InTe (space group Pm-3m) by mBEEF -> atomic volume 28.1 A^3/atom [experimental value: InTe (Fm-3m): volume 29.22 Å³/atom (diffraction)]
Hg$_6$TeS$_3$Se$_2$, sheet by PBEsol (remark: doubtful: the gap is so narrow that the bands may be inverted) -> hole effective mass (harmonic mean over directions) 0.237 mₑ